Calculated properties

Crystal  Space group  Case  Method  Remark  Result  measured
RuIr2NiSi8  Cm  on the lattice of RuCo2NiSi8  DFT (PBE)  -  density of states N(E) averaged over approximately EF ± 0.4 eV 0.321 states/eV per atom  -
MoWSe₂Te₂  P6̄m2, No. 187  -  rev-vdW-DF2  -  formation enthalpy -0.4 eV/atom  -
fluorite PrO₂  Fm3̄m, No. 225  P = 12 GPa  DFT-LDA  -  magnetic moment per atom 0.3 μB per atom  -
SnTiO₄  Pnc2, No. 30  -1.6% uniaxial strain parallel to [010]  HSE03  -  computed Eg (direct) 4.221 eV  -
Bi₂Mg₂Yb  P3̄m1, No. 164  (0001) plane strained biaxially by +1.2%  hybrid DFT (HSE06)  4f levels left out  computed Eg (direct) 0.749 eV  unstrained Bi2Mg2Yb (P-3m1): band gap = 0.3 eV (powder, thermal gap from Arrhenius fit of intrinsic resistivity)
4H-SiC  P63mc  -1% biaxial strain in the (0001) plane  HSE06@PBE  -  computed electronic band gap 3.1 eV  unstrained SiC (4H, P63mc): band gap = 3.2 eV (scanning tunnelling spectroscopy)
NbLiS₃  R3c, No. 161  (0001) plane strained biaxially by -1.5%  r2SCAN+D3(BJ)-ATM  -  average electron effective mass 0.78 m_e  -
rock salt HfC  -  -  SevenNet-0 (machine-learned potential)  -  isotropic aggregate VP 6.041 km s⁻¹; polycrystalline transverse sound velocity 3.475 km s⁻¹; Debye temperature derived from elastic moduli 494.1 K  Debye temperature = 549 K (NaCl type, calorimetric)